According to PBEsol, Ti2GeC MAX phase (P63/mmc) has a computed band gap of 0.00 eV. Measurements on Ti2GeC (P63/mmc) find a band gap of 0 eV (a metal, no gap).
At the r2SCAN level, In3BN3P (P3m1) (+1% biaxial strain in the (11-20) plane) shows a strain normal to the (11-20) plane of -0.713 %.